Task: estimate the PBEsol result for NbRuRhCo (Pmmm) (+4.5% biaxial strain in the (001) plane, other dimensions held).
Answer: nearest-neighbor distance averaged over all atoms 2.726 angstrom, smallest first-neighbour distance of ruthenium 2.726 angstrom and longest Ru bond length in the first coordination shell 2.769 angstrom

Task: estimate the PET-OMat-S (machine-learned potential) result for Cs2CuF6 (Fm-3m) (under biaxial strain of -1.5% in the (001) plane).
Answer: E_strain -0.256 meV per atom and direction-averaged in-plane stress σ_ip (positive for tension) -0.025 GPa

Q: What does PET-OMat-S (machine-learned potential) give for Ge5SiN8 (Pm) (-2.4% biaxial strain in the (001) plane)?
A: The E_strain is 16.34 meV per atom and the direction-averaged in-plane stress σ_ip (positive for tension) is -9.010 GPa.

Q: What does PBE give for Mg4HfSiO8 (C2/m)?
A: The ε_s is 14.4.

Measurements on Si3N4 (P31c) at ambient pressure find a volume of 10.49 Å³/atom (diffraction).
Task: estimate the GFN1-xTB (tight binding) result for α-Si3N4 (P = 1.5 GPa).
Answer: volume per atom 11.3 Å³ per atom

Q: What does PBEsol give for BaMnWHfO6 (F-43m)?
A: The ρ is 8.719 g/cm3, the nearest-neighbor distance averaged over all atoms is 2.122 angstrom, the lattice parameter along the a axis is 7.914 angstrom and the ⟨d⟩ from the Hf site to its 12 NNs is 2.798 angstrom.

Q: What does HSE06 give for a free-standing 2D crystal of Sb2Te3?
A: The theoretical bandgap is 1.05 eV.

Experiment gives unstrained MoP2 (orthorhombic Cmc21) a band gap of 0 eV (metallic, no gap).
Task: estimate the PW91 result for MoP2 (C2/m) (under biaxial strain of +3% in the (001) plane).
Answer: theoretical bandgap 0.00 eV

Task: estimate the PBE result for a free-standing 2D crystal of ordered W0.5Mo0.5Se2.
Answer: electron affinity χ 3.76 eV

Q: What does PBE+D3(BJ) give for ReMoS3Se (P3m1) (at 6 GPa)?
A: The density of electronic states g(E) within roughly 0.2 eV on either side of the Fermi level is 0.522 states/eV per atom.

Task: estimate the HSE06 result for SrCaSn2O6 (Fm-3m).
Answer: theoretical min. direct gap 3.345 eV

Q: What does PBEsol give for CSi7 (Amm2) (uniaxial strain ε = -0.5% along [010])?
A: The volume per atom is 17.3 Å³ per atom.

Task: estimate the PBEsol result for BaPbTi2O6 (Pmm2) (+2% strain along [001], no Poisson relaxation) (remark: doubtful).
Answer: reciprocal of the direction-averaged inverse hole effective mass 0.903 m0

Q: What does r²SCAN+D3(BJ) give for AlB4N3As2 (Cm)?
A: The lattice parameter along the a axis is 7.972 angstrom, the b-axis lattice constant is 6.998 angstrom, the cell length c is 5.021 angstrom, the ρ is 3.266 g/cm3, the nearest-neighbor distance averaged over all atoms is 1.589 angstrom and the β angle of the conventional unit cell is 108.0 deg.

Task: estimate the MACE-MPA-0 (machine-learned potential) result for IrCuAl6 (P-6m2) (P = 2.5 GPa).
Answer: volume per atom 15.1 Å³ per atom

Task: estimate the SCAN result for Ru2PtNi (P3m1) (under biaxial strain of -1.5% in the (0001) plane) (remark: doubtful: the average over energy may be far from the value at the Fermi level itself, and can even change the other way).
Answer: density of electronic states g(E) within roughly 0.2 eV on either side of the Fermi level 1.179 states/eV per atom

In the lab, MoSSe (Janus 1H monolayer, P3m1) shows an optical gap of 1.75 eV (monolayer, 77 K, photoluminescence).
Task: estimate the TASK result for MoSSe (P63mc).
Answer: theoretical bandgap 0.95 eV

Q: What does LDA give for ordered GeS0.25Se0.75 (Pm) (uniaxial strain ε = +1% along [001]) (remark: doubtful)?
A: The reciprocal of the direction-averaged inverse hole effective mass is 0.548 m0.

Q: What does PBEsol give for Al3NO3 (R-3m) (uniaxial strain ε = -1% along [0001])?
A: The min. optical phonon freq. at Γ (imag. as negative) is 231.6 1/cm and the average high-frequency dielectric constant is 3.631.

Q: What does PET-MAD-S 1.6 (machine-learned potential) give for WTiCGe (R3m)?
A: The min. optical phonon freq. at Γ (imag. as negative) is 96.08 1/cm.

Q: What does PBEsol give for Pb2SnTiO6 (P4/mmm)?
A: The theoretical min. direct gap is 1.789 eV.

Task: estimate the PBE+D3(BJ) result for ordered Ta0.5Nb0.5Te2 (P-3m1).
Answer: ρ 8.539 g/cm3, nearest-neighbor distance averaged over all atoms 2.788 angstrom, lattice parameter along the a axis 3.634 angstrom, cell length c 26.66 angstrom and ⟨d⟩ from the Te site to its 3 NNs 2.788 angstrom

Task: estimate the r²SCAN result for InGa5P3As3 (P3m1) (P = 1.5 GPa).
Answer: volume per atom 22.1 Å³ per atom

Task: estimate the PBE result for ZnMnTe2 (Pmmm) (under biaxial strain of +2.25% in the (010) plane).
Answer: density of electronic states g(E) within roughly 0.4 eV on either side of the Fermi level 0.286 states/eV per atom and highest spin magnetic moment among all atomic sites 4.043 Bohr magnetons

Q: What does AM05 give for Si8C3Ge5 (Cm) (remark: doubtful: it includes the strain energy of another functional's geometry)?
A: The ΔH_f is 0.29 eV per atom.

Q: What does HSE06@PBE give for MgSn5O6 (P4mm) (under biaxial strain of +3% in the (001) plane)?
A: The theoretical bandgap is 1.58 eV.

Q: What does LAK give for Fe (Fm-3m) (remark: doubtful)?
A: The density of electronic states g(E) within roughly 0.2 eV on either side of the Fermi level is 1.661 states/eV per atom and the Fermi-surface average of v_F is 3.576 10⁵ m/s.

Q: What does PBE give for Li3Ni4NbO8 (C2/m) (FM ordering)?
A: The ΔH_f is -1.48 eV per atom.

Q: What does PBE give for SnZrGe2Si2N8 (Pm) (-3% biaxial strain in the (010) plane)?
A: The theoretical min. direct gap is 1.947 eV.

Task: estimate the r²SCAN result for Zr5C2N3 (R-3m) (+1.5% biaxial strain in the (0001) plane).
Answer: lattice parameter along the a axis 3.331 angstrom, cell length c 39.82 angstrom, ρ 6.797 g/cm3, nearest-neighbor distance averaged over all atoms 2.322 angstrom, smallest first-neighbour distance of carbon 2.323 angstrom and longest C bond length in the first coordination shell 2.332 angstrom

Task: estimate the rev-vdW-DF2 result for W2Mo2SeTe7 (P3m1).
Answer: volume per atom 24.8 Å³ per atom

Q: What does revPBE give for ordered InP0.5As0.5 (P-4m2)?
A: The volume per atom is 28.4 Å³ per atom.